Q: What does r²SCAN+rVV10 give for NdHO (F-43m, no. 216)?
A: The formation energy per atom is -2.40 eV/atom.

Q: What does r²SCAN+D4 give for YCI (C2/m, no. 12)?
A: The formation energy per atom is -1.06 eV/atom.

Task: estimate the r2SCAN meta-GGA result for Ti3SnO8 (Immm, no. 71).
Answer: formation energy per atom -2.92 eV/atom

Task: estimate the r²SCAN+D4 result for claudetite (As2O3).
Answer: formation energy per atom -1.29 eV/atom
Measurements on As2O3 (P21/c) find a formation enthalpy of -640.2 kJ/mol (monoclinic, 298 K).

Q: What does r2SCAN meta-GGA give for ZnNi4O6 (Cmcm, no. 63)?
A: The formation energy per atom is -1.16 eV/atom.

Task: estimate the r2SCAN meta-GGA result for Hf3C2O (P-3m1).
Answer: formation energy per atom -1.65 eV/atom

Q: What does HSEsol give for chalcopyrite CdSiAs2 (I-42d)?
A: The formation energy per atom is -0.19 eV/atom.
Experiment gives it a formation enthalpy of -74.5 kJ/mol.

Q: What does HSE06+D3 give for WMoSe2S2 (P-6m2, no. 187)?
A: The formation energy per atom is -0.79 eV/atom.

Task: estimate the r²SCAN+U result for WBO4 (I41/amd).
Answer: formation energy per atom -2.31 eV/atom

Task: estimate the r2SCAN meta-GGA result for B2O3 (Imm2, no. 44).
Answer: formation energy per atom -2.48 eV/atom
In experiments on B2O3 (hexagonal, P3121), the formation enthalpy is -1272 kJ/mol.

Q: What does r2SCAN meta-GGA give for Sc4InSe6 (Cmcm, no. 63)?
A: The formation energy per atom is -1.68 eV/atom.

Q: What does r²SCAN+rVV10 give for orthorhombic SiAs2 (Pbam) (no spin)?
A: The formation energy per atom is -0.10 eV/atom.
When SiAs2 (Pbam) is measured, the formation enthalpy is -11.1 kJ/mol (298 K, direct synthesis drop calorimetry).